DFT results

At the PET-OMat-S (machine-learned potential) level, the Pt-Al compound Pt2Al3 [P6_3/mmc] (P = 6 GPa) shows a mean atomic volume of 16.7 Å³ per atom. According to DFT-r2SCAN, lutetium zinc silicide (Lu3Zn4Si2) [P-62m] has a mean atomic volume of 17.6 Å³ per atom. At the DFT-r2SCAN level, lithium molybdenum sulfide (Li2MoS4) [Fd-3m] shows a mean atomic volume of 20.1 Å³ per atom. According to DFT-PBEsol, PuPd2Si2 [I4/mmm] has a mean atomic volume of 16.6 Å³ per atom. According to DFT-HSE06, calcium aluminum chromium fluoride (Ca2AlCrF10) [P-1] has a mean atomic volume of 13.8 Å³ per atom. According to EAM (force field), the Ni-Al-Ag-Cu compound Ni12AlAgCu2 [P-1] (ε_biax = +3% in the (010) plane) has a mean atomic volume of 12.1 Å³ per atom. At the MACE-MPA-0 (machine-learned potential) level, Rh [R-3m] (P = 1.5 GPa) shows a mean atomic volume of 14.0 Å³ per atom. As measured, Rh (Fm-3m) at ambient pressure has a volume of 13.75 Å³/atom (diffraction). According to DFT-r2SCAN, cobalt nickel silicide (CoNiSi2) [Pmc2_1] (ε_biax = +0.5% in the (001) plane) has a mean atomic volume of 11.7 Å³ per atom. According to PET-MAD-S 1.6 (machine-learned potential), magnesium zinc tungsten oxide (MgZn3W4O16) [C2] has a mean atomic volume of 10.9 Å³ per atom. According to DFT-PBEsol, Fe7Au9 [I4/mmm] (remark: not the ground state) has a mean atomic volume of 15.1 Å³ per atom. According to DFT-PBEsol, magnesium beryllium zinc selenide (MgBeZn2Se4) [I-42m] has a mean atomic volume of 21.7 Å³ per atom. According to PET-MAD-S 1.6 (machine-learned potential), thallium copper selenide (TlCu3Se2) [C2/m] has a mean atomic volume of 19.7 Å³ per atom.